DFT results

Crystal, Space group, Case, Method, Remark, Result, measured
Ga4Ca3Si2, C2/m, "(110)-oriented surface, 7.8 Å thick film", r²SCAN+D3(BJ)-ATM, -, density of states within about 0.2 eV of the Fermi level 0.477 states/eV per atom, -
fergusonite NbDyO4, -, -, PBEsol, -, lattice constant a 7.002 Å; lattice constant b 10.92 Å; lattice constant c 5.058 Å; density 7.284 g/cm³; mean distance to the nearest neighbour 1.954 Å; β of the conventional cell 131.2 °, "b = 11 Å (diffraction, on the paper's own axes)"
TiTaNi2Si4, Pmm2, -, HSE12, -, volume 13.2 Å³ per atom, -
Ti4InSbN2, P-6m2, "(11-20) surface, 4.7 Å film", PBEsol, -, surface energy 1.71 J/m², -
InAu2Y, P6_3/mmc, "(11-20)-oriented surface, 9.4 Å thick film", LDA, -, work function 4.10 eV, -
AlSc5N6, Pmmm, "neutral O at an interstitial site (O_i), 48-atom supercell", HISS, -, calculated widest gap near the Fermi level 1.828 eV; calculated gap between filled and empty levels 1.828 eV, -
CdPb2Se2Te, P-3m1, -, MACE-MPA-0 (machine-learned potential), -, elastic constant C44 21.37 GPa; Poisson's ratio (Hill average) 0.350; longitudinal speed of sound in a polycrystal 2.948 km/s; transverse speed of sound in a polycrystal 1.415 km/s; elastic Debye temperature 153.5 K, -
HfZr2S3Se3, -, "neutral Zr vacancy (site 2 of 2) in a sheet, 27-atom cell, from the pure elements", HSE06, doubtful: it includes the strain energy of another functional's geometry, formation energy 6.89 eV, -
BiSrO3, R-3, "(11-20)-oriented surface, 9.1 Å thick film", PBEsol, -, ionization potential 5.31 eV, -
Al8ZnNi6, R-3, "Cu substituting for Al (Cu_Al) (11-fold site), 1/16 substitution", LDA, -, density of states within about 0.4 eV of the Fermi level 0.386 states/eV per atom, -
LiNbO3-type ZnGeO3, -, "Cd substituting for Zn (Cd_Zn), 1/8 substitution", AM05, doubtful: it includes the strain energy of another functional's geometry, substitution energy 1.20 eV, -
Ga4La9, I4/m, "(101)-oriented surface, 9.3 Å thick film", r²SCAN, -, surface energy 0.83 J/m², -